## Ta3V2Ru5 in P2/m
GGA-PBE results
mean atomic volume: 15.2 A^3/atom

## β-antimony tribromide
r2SCAN+D4 results
theoretical density: 4.35 g/cc
E_compound − E_competing phases: -257 meV atom⁻¹
observed: SbBr3 (phase not stated): density = 4.3 g/cm³ (298 K)

## trigonal SrZn2P2 in P-3m1
r2SCANh results
calculated E_g: 1.57 eV
observed: band gap = 1.7 eV (powder, diffuse reflectance)

## orthorhombic BiCuSCl2 in Cmc21
r²SCAN results
net magnetic moment μ: 0.00 μ_B/atom

## monoclinic ThCoRuB2 in C2/c
r²SCAN results
net magnetic moment μ: 0.00 μ_B/atom

## NaLi4F5 in C2/m
GGA-PBE results
theoretical density: 2.56 g/cc
E_compound − E_competing phases: 36 meV atom⁻¹
energy of cohesion: 4.20 eV atom⁻¹

## tetragonal Sc2Ir5GeB2 in P4/mbm
GGA-PBE results
E_form: -0.77 eV atom⁻¹

## NiAs-type CrTe in P63/mmc
r²SCAN results
theoretical density: 6.28 g/cc
energy of cohesion: 3.25 eV atom⁻¹
density of states at the Fermi energy: 0.38 per eV per atom

## monoclinic sodium hafnate in C2/m
r²SCAN results
net magnetic moment μ: 0.00 μ_B/atom

## tetragonal TbAgS2 in P-421m
HSE results
remark: 4f levels left out
calculated minimum direct energy gap: 2.19 eV

## hexagonal FeMoN2 in P63/mmc
r²SCAN results
net magnetic moment μ: 0.00 μ_B/atom

## rhombohedral Sc6PuO12 in R-3
r²SCAN results
mean atomic volume: 11.8 A^3/atom

## NaLiAg2I4 in I-4m2
r²SCAN results
theoretical density: 5.27 g/cc
energy of cohesion: 2.51 eV atom⁻¹

## Bi2Ge3Te6 in R-3m, compare: mixture
LDA results
V_0 (LDA): 28.51 A^3/atom
formation energy in the local density approximation: -0.136 eV atom⁻¹
observed: formation enthalpy = -234 kJ/mol, or -0.22 eV/atom; Bi2Ge3Te6 (R3m): volume = 28.37 Å³/atom (diffraction)

## rock-salt MgSe in Fm-3m
r2SCANh results
calculated E_g: 3.01 eV
observed: MgSe (zinc blende, F-43m): band gap = 4.05 eV (300 K)

## trigonal GdRh5H3 in P31m
r²SCAN results
mean atomic volume: 12.2 A^3/atom

## triclinic SnS4 in P1
the RPA on formation and cohesion (on PBEsol's orbitals) results
atomisation energy per atom within the random phase approximation (RPA): 3.04 eV atom⁻¹

## Cs3W2Cl9 in R3m
r2SCAN+U results
net magnetic moment μ: 0.00 μ_B/atom

## monoclinic K2CoPdCl6 in P21/c
r2SCAN+U+rVV10 results
net magnetic moment μ: 0.00 μ_B/atom

## monoclinic Lu2BeTiO6 in Pc
r2SCANh results
net magnetic moment μ: 0.00 μ_B/atom

## orthorhombic CsBeHBr2 in P212121
r2SCAN+rVV10 results
mean atomic volume: 27.2 A^3/atom

## tetragonal HgMn4Te4 in I4/mmm
r²SCAN results
calculated minimum direct energy gap: 2.00 eV

## KMnSb in P4/nmm
r²SCAN results
E_form: -0.56 eV atom⁻¹

## hexagonal KLiTe in P63/mmc
GGA-PBE results
mean atomic volume: 31.8 A^3/atom
observed: KLiTe (P4/nmm): volume = 30.12 Å³/atom (diffraction)

## tetragonal NbCuAlH in P4/nmm
r²SCAN results
compression modulus: 160 GPa

## cubic CaBi6Zr6F44 in F-43m
PBE0 results
calculated minimum direct energy gap: 7.71 eV
calculated fundamental gap including spin–orbit effects: 6.65 eV
theoretical density: 4.08 g/cc
E_compound − E_competing phases: 34 meV atom⁻¹

## rhombohedral chromium(III) sulfide
GGA-PBE results
theoretical density: 3.95 g/cc
E_compound − E_competing phases: -22 meV atom⁻¹
energy of cohesion: 4.22 eV atom⁻¹
observed: density = 3.77 g/cm³ (rhombohedral); Cr2S3 (phase not stated): cohesive energy = 4.05 eV per atom (heats of formation)

## tetragonal RbCrF3 in I4/mcm
GGA-PBE results
largest atom-resolved magnetic moment: 3.02 μB
μ_0M_s: 0.00 T
energy of the lowest non-ferromagnetic order relative to the ferromagnetic state: -15 meV per magnetic atom

## cubic strontium lutetium oxide in Fd-3m
r²SCAN results
calculated E_g: 3.76 eV

## triclinic triarsenic acid in P1
r²SCAN results
net magnetic moment μ: 0.00 μ_B/atom

## hexagonal Mn3Fe3SiAs2 in P-62m
r²SCAN results
net magnetic moment μ: 1.56 μ_B/atom

## tetragonal BaPd2P in P4/nmm
r²SCAN results
net magnetic moment μ: 0.00 μ_B/atom